First-principles data

compound  space group  case  theory  mean atomic volume [Å³/atom]  experimental value
NbRu2Cu  P4/mmm, tetragonal  -  SCAN+rVV10  13.8  -
Ni2Pt  P-3m1, trigonal  -  DFT (PBEsol)  12.3  -
SbNS2Cl6  Immm  at 4 GPa  r²SCAN+D3(BJ)  21.7  SbNS2Cl6 (Immm) at ambient pressure: volume = 26.22 Å³/atom (diffraction)
TlRhSe2  R-3m, rhombohedral  -  r2SCAN meta-GGA  22.9  -
Cu2SnSeS2  Cc, monoclinic  -  DFT-LDA  20.4  -
MnAlB  C2/m, monoclinic  -  PET-OMat-S (machine-learned potential)  10.5  -
CsRbV2N4  F-43m, cubic  -3.6% biaxial strain in the (001) plane  r2SCAN meta-GGA  17.3  -
CdO  Fm-3m, cubic  -  PET-MAD-S 1.6 (machine-learned potential)  13.0  volume = 12.94 Å³/atom (diffraction)
LiGe2P3  Cm, monoclinic  -  r2SCAN meta-GGA  20.2  -
Na2LiSbS4  I-4, tetragonal  -  DFT (PBEsol)  23.4  -
Pr5P4S  Immm, orthorhombic  -  PET-OMat-S (machine-learned potential)  26.0  -
TlUF6  R-3, rhombohedral  -  r2SCAN meta-GGA  17.2  -